Calculations on Y substituting for Sn in 4H-SnS2 [P63mc] (1 in 8) with DFT-HSE06 yield a calculated width of the largest electronic gap close to E_F of 1.560 eV and a calculated HOMO-LUMO gap of 0.000 eV. Experiment gives undoped SnS2 (4-layer polytype, P63mc) a band gap of 2.22 eV (optical absorption).